- MnPd$_{2}$O$_{6}$ (P$\bar{3}$1m, No. 162), 2D sheet, 2L: HSE06 computed bandgap energy 2.85 eV
- TiMoAl$_{2}$(010) (Imm2, No. 44), 12.6 Å thick film: HSEsol computed bandgap energy 0.00 eV
- ordered Mg$_{0.4}$Zn$_{0.6}$S$_{0.6}$Te$_{0.4}$(11$\bar{2}$0) (R3m, No. 160), 4.1 Å thick film: HSE06 computed bandgap energy 3.90 eV
- La$_{2}$NSeF(010) (C2/m, No. 12), 8.1 Å thick film: r2SCAN computed bandgap energy 2.19 eV
- Fe2Co3Ga (P-3m1), (10-10) surface, 10.3 Å film: HSE06 computed bandgap energy 0.00 eV
- ordered W$_{0.5}$Mo$_{0.5}$SSe (P2/m, No. 10): HISS+SOC computed bandgap energy 1.44 eV; vs lab value: W0.5Mo0.5SSe (alloy, P63/mmc): optical gap 1.74 eV (nanostructure, UV-Vis absorbance)
- TiWB2 (Amm2), (110) surface, 5.5 Å film: r2SCAN computed bandgap energy 0.00 eV
- Hf3Pd5 (P4/mmm): r2SCAN computed bandgap energy 0.00 eV
- CaScCu$_{2}$Ge$_{2}$(11$\bar{2}$0) (P$\bar{3}$m1, No. 164), 6.3 Å thick film: r2SCAN computed bandgap energy 0.00 eV
- HgN$_{2}$ (C2/m, No. 12): HSE06 computed bandgap energy 1.06 eV
- CoPtGe$_{4}$ (R$\bar{3}$m, No. 166): HSE06 computed bandgap energy 0.00 eV
- MnCoCdSi (P4mm): PBEsol computed bandgap energy 0.00 eV
- ordered CdSe$_{0.5}$Te$_{0.5}$(110) (I$\bar{4}$2d, No. 122), 6.7 Å thick film: HSEsol computed bandgap energy 2.18 eV
- CoAuCu$_{4}$Sn$_{6}$(10$\bar{1}$0) (P$\bar{3}$m1, No. 164), 7.1 Å thick film: HSE06 computed bandgap energy 0.00 eV
- TaRhP(001) (Pnma, No. 62), 14.3 Å thick film: HSE06 computed bandgap energy 0.00 eV; vs lab value: bulk TaRhP (C37 (Co2Si type), Pnma): band gap 0 eV (a metal, no gap)
- TiSb4 (Cmmm): PBEsol+DMFT computed bandgap energy 0.00 eV
- MgYAu$_{2}$ (P6$_{3}$/mmc, No. 194): LDA computed bandgap energy 0.00 eV
- Ni$_{9}$Ga$_{3}$B$_{2}$C (P$\bar{3}$m1, No. 164): r2SCAN computed bandgap energy 0.00 eV
- Hf$_{3}$Co$_{2}$Au$_{3}$ (P$\bar{6}$2m, No. 189): TM computed bandgap energy 0.00 eV
- Pb$_{3}$S$_{2}$Se (C2/c, No. 15): r2SCAN computed bandgap energy 0.68 eV
- GaAl4As2Sb3 (Cm), (010) surface, 4.2 Å film: r2SCAN computed bandgap energy 1.86 eV
- potassium lanthanum sulfide (R$\bar{3}$m, No. 166): GW (G0W0 from r2SCAN) computed bandgap energy 3.89 eV; vs lab value: KLaS2 (R-3m): band gap 3.82 eV (doped, band edge in photoluminescence excitation)
- TiNbWAl(110) (P4mm, No. 99), 4.6 Å thick film: HSE06 computed bandgap energy 0.00 eV
- Nb$_{2}$VC$_{2}$ (C2/m, No. 12): r2SCAN+D3(BJ)-ATM+SOC computed bandgap energy 0.00 eV
- Pt$_{8}$Pd (I4/mmm, No. 139): r2SCAN+SOC computed bandgap energy 0.00 eV
- UCoP2 (P4/nmm), (100) surface, 5.5 Å film: PBEsol computed bandgap energy 0.00 eV
- YZn2Ge2 (Cmcm): HISS computed bandgap energy 0.00 eV
- Ta$_{4}$VGe$_{3}$(101) (I4/mcm, No. 140), 11.1 Å thick film: HISS computed bandgap energy 0.00 eV
- thallium manganese chloride(001) (Pnma, No. 62), 14.4 Å thick film: HSE12s computed bandgap energy 3.77 eV
- RuCoNi(100) (C2/m, No. 12), 15.7 Å thick film: HSE06 computed bandgap energy 0.00 eV
- ordered SnS$_{0.2}$Se$_{0.8}$(100) (C2/m, No. 12), 6.0 Å thick film: LDA computed bandgap energy 0.58 eV
- CaMgLa$_{2}$(110) (P4mm, No. 99), 10.4 Å thick film: PBEsol computed bandgap energy 0.00 eV